When cubic Cs2LiYH6 (Fm-3m) is calculated with r2SCAN meta-GGA, the computed direct gap Eg^dir is 3.30 eV.
We ran r2SCAN meta-GGA on orthorhombic K3VO4 (Pmn21) and found that its crystallographic density Dx is 2.66 g cm⁻³, its E_compound − E_competing phases is 16 meV atom⁻¹ and its E_coh per atom is 4.68 eV per atom.
We ran DFT (PBE) on orthorhombic TmAu3 (Pmmn) and found that its modulus of rigidity (G) is 31.5 GPa and its Young's modulus E is 86 GPa.
We ran HSE06 hybrid DFT on trigonal Ba2PbI6 (P-3) and found that its computed bandgap energy is 3.11 eV.
When Lu3SbO7 (Cmcm) is calculated with r2SCANh, the total magnetic moment per atom is 0.00 Bohr magnetons per atom.
We ran r2SCANh on orthorhombic Cs2Li2TiS4 (C222) and found that its volume is 27.6 Å3/atom.
We ran r2SCAN+rVV10 on monoclinic NaBO2 (P21/c) and found that its volume is 10.1 Å3/atom. When NaBO2 (R-3c) is measured, the volume is 11.08 Å³/atom (diffraction).
When LiSrN2 (Amm2) is calculated with r2SCAN meta-GGA, the heat of formation is -0.43 eV per atom.